Computed values

MACE-MPA-0 (machine-learned potential) gives CuZr3N4 (I4/mmm) a lowest zone-centre optic mode frequency (negative when imaginary) of -136.1 cm-1.
DFT-PBEsol predicts that L10 PtV has a lowest zone-centre optic mode frequency (negative when imaginary) of 174.9 cm-1.
DFT-HSE06 gives InAlRaTe4 (I222, No. 23) a computed band gap E_g of 2.01 eV.
DFT (LDA) predicts that GaNi2Ta (Fm-3m, No. 225) has a mean atomic volume of 12.5 Å3/atom. As measured, it has a volume of 13.05 Å³/atom (diffraction).
HISS+SOC predicts that AlGaInBP4 (I-4, No. 82) (remark: doubtful: it includes the strain energy of another functional's geometry) has an enthalpy of mixing ΔH_mix from the I-42m end members Ga2AlBP4 and In2AlBP4 of 5.663 meV atom⁻¹.
vdW-DF3-opt2 gives CuPt2Ti (I4/mmm, No. 139) a mean atomic volume of 14.2 Å3/atom.
PET-OMat-S (machine-learned potential) predicts that NbRu2Cu (P4/mmm) has a lowest zone-centre optic mode frequency (negative when imaginary) of 131.7 cm-1.
r2SCAN+D3(BJ) gives Y3Se2SF3 (R32, No. 155) a direction-averaged hole mass m_h (harmonic mean) of 0.563 m₀ and a highest zone-center phonon frequency of the computed cell of 372.5 cm-1.
PET-OMat-S (machine-learned potential) predicts that ordered PbSe0.5S1.5 (Pm, No. 6) has a highest zone-center phonon frequency of the computed cell of 463.0 cm-1.
DFT (LDA) gives SnPtCa (P4/nmm, No. 129) a computed band gap E_g of 0.00 eV.
DFT-HSE06 predicts that NiAuSn2 (P-3m1) has a formation energy of -0.23 eV per atom.
DFT-r2SCAN gives Rb2Li2SrP2 (R-3m) a mass density of 2.341 g/cm³, a mean NN distance of 2.921 Å, a lattice parameter a of 4.527 Å, a length of lattice vector c of 40.09 Å and an average nearest-neighbor distance at the 11-coordinate Rb site of 3.884 Å.
DFT-r2SCAN predicts that Hg4Zn2Se5Te (P3m1, No. 156) has a lowest zone-centre optic mode frequency (negative when imaginary) of 16.34 cm-1.
DFT-HSE06 predicts that ordered NaAl0.5Ga0.5S2 (I-4, No. 82) has a computed direct band gap of 4.281 eV.
r2SCAN0+SOC predicts that InNaSiF6 (P312, No. 149) has a computed direct band gap of 6.311 eV.
PBEsol+SOC gives InGeCrF6 (P3, No. 143) a largest local spin magnetic moment μ_spin of 2.815 μB and a maximum magnitude of the site-projected orbital moment of 0.041 μB.
DFT-PBEsol gives Ru2NiAl3 (P4/mmm) a phonon contribution to the basal-plane electrical resistivity at 300 K of 9.601 μΩ·cm, a phonon-limited resistivity along the c axis at 300 K of 16.48 μΩ·cm, an electron-phonon coupling constant λ of 0.269 and an electron MFP at 300 K of 9.896 nm.
DFT-PBEsol gives TlAcTe2 (R-3m, No. 166) a mean atomic volume of 38.4 Å3/atom.
MACE-MPA-0 (machine-learned potential) predicts that W2RhC (P63/mmc) has a lowest zone-centre optic mode frequency (negative when imaginary) of 56.11 cm-1.
PET-OMat-S (machine-learned potential) gives BaNi2As2 (P-3m1) a mean atomic volume of 21.1 Å3/atom.
DFT-HSE06 predicts that GaZnNb4C2 (P-6m2, No. 187) has a computed band gap E_g of 0.00 eV.
DFT (LDA) predicts that Ga2CrS4 (P-3m1, No. 164) has a DOS within ~0.2 eV of E_F of 0.605 states/eV per atom, a DOS spin polarization near E_F of 50.31 % and a largest local spin magnetic moment μ_spin of 2.861 μB.
DFT-r2SCAN predicts that Ba2CdAl2O6 (C2/m) has an electron effective mass m* of 0.37 m₀.
r2SCAN+rVV10 gives AlNiP (F-43m, No. 216) a computed band gap E_g of 0.00 eV.